r²SCAN run on AlB2-type ZrB2 (P6/mmm), +1.2% uniaxial strain along [11-20] finished: theoretical band gap = 0.00 eV
HSE run on Ge1 Si1 (P21/m), +2% biaxial strain in the (001) plane finished: theoretical band gap = 0.98 eV; vs expt.: Si0.5Ge0.5 (alloy, amorphous): optical gap = 1.43 eV (film, hydrogenated a-Si,Ge:H, about 50 at.% Ge, magnetron sputtered, Tauc plot)
HSE run on Ba3 Hf1 O9 Ti2 (P-3m1) finished: theoretical band gap = 3.60 eV
GGA-PBE run on orthorhombic SrZrO3 (Pnma) finished: theoretical band gap = 3.81 eV
HSE run on cubic AlLaO3 finished: theoretical band gap = 4.88 eV; vs expt.: AlLaO3 (amorphous): band gap = 5.6 eV
GGA-PBE run on Mg1 O2 Zn1 (P3m1), +2% biaxial strain in the (0001) plane finished: theoretical band gap = 1.59 eV; vs expt.: Mg1 O2 Zn1 (alloy, P63mc): band gap = 4.5 eV (film)
PBE+D3(BJ) run on S2 Se2 Sn1 V1 (P3m1), +0.8% biaxial strain in the (0001) plane finished: theoretical band gap = 0.00 eV
vdW-DF-cx run on NiAs-type MoN (P63/mmc), +2.25% biaxial strain in the (10-10) plane finished: theoretical band gap = 0.00 eV; vs expt.: unstrained MoN (hexagonal, ordered, P63mc): band gap = 0 eV (a metal, no gap)